Simulation summary

* Hf2PtNiSi2 [P21/m]: PBEsol mean atomic volume 15.0 A^3/atom
* C [Ia3̄]: Tersoff (force field) mean atomic volume 5.4 A^3/atom; vs measured: C (Fd-3m): volume 5.67 Å³/atom (323 K, diffraction)